Calculated properties

(1 1 0)-oriented cubic Mn3Sn surface in Fm-3m, no. 225 / r²SCAN / work function: 4.38 eV
hexagonal ScZnIn in P-62m, no. 189 / r²SCAN / volume: 19.7 Å³/atom
BeGa2O4 in Pnma / r²SCAN+U / share of the heat-carrying phonons' scattering that is by four-phonon collisions at 300 K by the Boltzmann equation in r2SCAN+U: 5.0 %
monoclinic MnCrF5 in C2/c, no. 15, temperature: 300 / HSE / share of the heat-carrying phonons' scattering that is by four-phonon collisions at 300 K by the Boltzmann equation in HSE06: 25.3 % / free path beyond which half of the heat is carried at 300 K by the Boltzmann equation in HSE06: 2.4 nm
triclinic Ni7(PO4)6 in P-1, no. 2 / Boltzmann equation in r²SCAN+U / share of the lattice thermal conductivity that is tunnelling between modes at 300 K by the Boltzmann equation in r2SCAN+U: 22.24 % / mean width of the phonons, as a share of their frequency, at 300 K by the Boltzmann equation in r2SCAN+U: 2.68 %
tetragonal Zn2SeS in P-4m2, no. 115 / r²SCAN / lattice thermal conductivity along a at 300 K by the Boltzmann equation in r2SCAN: 19.87 W/(m K) / lattice thermal conductivity along b at 300 K by the Boltzmann equation in r2SCAN: 19.87 W/(m K) / lattice thermal conductivity along c at 300 K by the Boltzmann equation in r2SCAN: 17.58 W/(m K) / free path beyond which half of the heat is carried at 300 K by the Boltzmann equation in r2SCAN: 288.1 nm / mean lattice thermal conductivity with one isotope of each element at 300 K by the Boltzmann equation in r2SCAN: 20.08 W/(m K) / share of the heat-carrying phonons' scattering that is by four-phonon collisions at 300 K by the Boltzmann equation in r2SCAN: 14.0 %
T2-MgAl2C2 in P-3m1 / a model fitted to full electron-phonon transport (PBEsol, on bands fitted to HSE06's) / best power factor with holes, as a mean over directions, by a model fitted to full matrix elements: 24 μW/(cm K²)
Li3Cd8 in R-3m / r²SCAN+rVV10, from the optical spectrum / plasma energy of the free electrons: 7.12 eV
tetragonal Ag2CdGeTe4 in I-4, no. 82, temperature: 300 / Boltzmann equation in PBEsol (remark: without scattering by electrons) / mean lattice thermal conductivity at 300 K by the Boltzmann equation in PBEsol: 1.39 W/(m K) / lattice thermal conductivity in its worst direction at 300 K by the Boltzmann equation in PBEsol: 1.39 W/(m K) / ratio of the best direction's lattice thermal conductivity to the worst's at 300 K by the Boltzmann equation in PBEsol: 1.02
(0 1 0)-oriented orthorhombic SrNiAl4 surface in Cmcm, no. 63, spin polarisation off / r²SCAN / surface energy: 1.00 J/m2
L21 Ni2HfAl / r²SCAN / density: 9.72 g/cm³ / energy above competing phases: 17 meV/atom / cohesive energy: 5.45 eV/atom / states at Fermi level: 0.67 per eV per atom
orthorhombic CaCdO2 in Pmma, no. 51 / G0W0 with spin-orbit coupling / calculated band gap: 2.53 eV [experiment: Cd0.5Ca0.5O (alloy, Fm-3m): optical gap = 2.83 eV]